Simulation summary

compound & space group & system & theory & remark & result & lab value \\
\hline
PbBr2 & - & sheet & PW91 & - & E$_{vac}$ − E$_{VBM}$ 7.05 eV & - \\
Ba$_2$TeS & P4/mmm, no. 123 & - & GW (G0W0@PBE) & - & calculated energy band gap 2.64 eV & - \\
anti-PbCl2-type rubidium sulfide(010) surface & - & 7.6 Å thin film & PBE0@PBE & - & E$_{vac}$ − E$_{VBM}$ 3.92 eV & - \\
Bi$_3$SbSe$_2$Te$_4$ & Cm, no. 8 & As replacing Te (next to 3 Bi), As doping level: 25% & r²SCAN & - & calculated ε(lowest unoccupied) − ε(highest occupied) 0.000 eV & - \\
indium titanium fluoride (InTiF$_4$) & P$\bar{4}$3m, no. 215 & (110) slab, 7.3 Å thin film & PBEsol & doubtful: it includes the strain energy of another functional's geometry & surface energy 0.06 J m-2 & - \\
CaMgO4 & P21/c & neutral Ca-on-Mg antisite, 24-atom cell & PBEsol & - & calculated width of the largest electronic gap close to E$_F$ 3.265 eV; calculated ε(lowest unoccupied) − ε(highest occupied) 3.265 eV & - \\
tin copper oxide (SnCuO$_2$) & P4mm, no. 99 & freestanding sheet, layer count 2 & PBE+D3(BJ) & - & average nearest-neighbor distance 2.020 Å; thickness d from the bottommost to the topmost atom 5.929 Å; average interlayer distance d 4.380 Å & - \\
lanthanum lutetium nitride (LaLuN$_2$) & P4/mmm, no. 123 & (110) slab, 5.0 Å thin film & PBEsol & - & electron affinity χ 1.94 eV & - \\
tungsten vanadium oxide (WVO$_4$) & P$\bar{6}$m2, no. 187 & F replacing O (next to 3 V), sublattice concentration 1/16 & PBE+D3(BJ) & - & unit-cell edge length a 2.795 Å; average of the 3 shortest interatomic distances from the doping site 2.119 Å; relative change in volume per atom 0.557 % & - \\
rhombohedral Sb & R-3m & - & PBEsol & - & cell volume per atom 29.8 Å3/atom & volume 29.99 Å³/atom (78 K, diffraction) \\
PdNiSi2 & P21/m & (001) surface, 17.8 Å film & r²SCAN & - & work function φ 4.68 eV & - \\
Sb$_2$Se$_2$Te & R3m, no. 160 & freestanding sheet, layer count 3 & HSE03 & - & calculated energy band gap 0.15 eV & - \\